First-principles data

MgB2TiO6 (space group R-3) by MACE-MPA-0 (machine-learned potential) => elastic constant C44 61.95 GPa, ν_VRH 0.258
TiTaRuCo (space group P4mm), (110)-oriented surface, 8.6 Å film by LDA => magnetic moment 0.1 Bohr magnetons per atom
MnFe (space group P4/mmm) by PBE (remark: doubtful: it includes the strain energy of another functional's geometry) => formation enthalpy 0.1 eV/atom
Pb2SnTiO6 (space group P4mm), neutral Pb vacancy, 40-atom cell, from the pure elements by PBEsol => E_form 4.4 eV
CrPAs (space group C2/m), (100)-oriented surface, 14.6 Å film by PBE (remark: doubtful: it includes the strain energy of another functional's geometry) => E_surf 1.2 J m⁻²
rock-salt ZnO (space group Fm-3m), Ga substituting for Zn, 1 in 16 by PBE => unit cell dimension a 4.356 angstrom, ⟨d⟩ from the doped site to its 6 NNs 2.066 angstrom, relative change in volume per atom 1.222 %
MgZnO2 (space group R-3m), (10-10) surface, 4.4 Å film by PBE => calculated direct band gap 0.895 eV [expt.: MgZnO2 (alloy, P63mc): band gap = 4.5 eV (film)]
B1 lutetium monosulfide, (110)-oriented surface, 5.6 Å film by PBE (remark: doubtful) => electronic density of states near the Fermi level (within about 0.2 eV) 0.683 states/eV per atom
AlCu (space group R-3m), (10-10) surface, 4.8 Å film by AM05 => calculated bandgap energy 0.0 eV [expt.: bulk AlCu (body-centered orthorhombic): band gap = 0 eV (metallic, no gap)]
α-cristobalite SiO2 (space group P43212), (100) surface, 5.0 Å film by PBE+D3(BJ) => conduction band minimum below the vacuum level 2.8 eV [expt.: SiO2 (amorphous): electron affinity = 0.9 eV (298 K)]
CaBe2Ge2 (space group P4/nmm), (100)-oriented surface, 3.9 Å film by MACE-MPA-0 (machine-learned potential) => E_surf 0.8 J m⁻²
Cs2HF (space group R-3m) by PBEsol => ε_s 10